DFT results

Sb₂SeTe₂ (Pm), sheet, 2L
functional: HSE06@PBE
calculated min. direct gap: 0.657 eV
measured: bulk Sb2SeTe2 (alloy, R-3m): band gap = 0.24 eV (300 K, infrared transmission)